Calculated properties

Within rev-vdW-DF2, Pb2CuO2Cl2 [I4/mmm] is found to have an average DOS within approximately ±0.2 eV of the Fermi level of 0.146 states/eV per atom.
Within r²SCAN+SOC, gallium bismuthide [P6₃/mmc, No. 194] (remark: doubtful: it relaxed to a cell whose proportions differ from the given one's by over 8%) is found to have a volume per atom of 27.2 Å³ per atom.
Measurements on GeS (Pnma) find a volume of 20.48 Å³/atom (diffraction). Within GGA-PBEsol, GeS [R3m] is found to have a volume per atom of 19.4 Å³ per atom.
Within r²SCAN+rVV10, thallium fluoride [Fm3̄m, No. 225] is found to have a m_h* (harmonic average over directions) of 0.469 mₑ.